Computed values

When F7H8N2Pa in No. 14 is calculated with r²SCAN+rVV10, the electron density of states mass is 27 m_e, the effective density of conduction states at 300 K is 3.5e+21 per cm³, the distance to the next conduction band is 0.00 eV, the hole mass is 8.4 m_e, the hole density of states mass is 8.1 m_e and the effective density of valence states at 300 K is 5.8e+20 per cm³.

When ordered spinel Li2MgMn3O8 is calculated with HSE06, the sizes of the largest moments within atomic spheres (Mn) is 2.64 μB. In experiments on it, the ordered moment is 3 μB (cation-ordered cubic spinel, powder, for Mn, 1.8 K, SQUID magnetisation isotherm up to 7 T).

When CH7N7O4 in Pc is calculated with r²SCAN+rVV10, the distance to the next valence band is 0.00 eV.

When La2Si2Zn in No. 12 is calculated with r²SCAN, the volume is 23.4 Å³ per atom.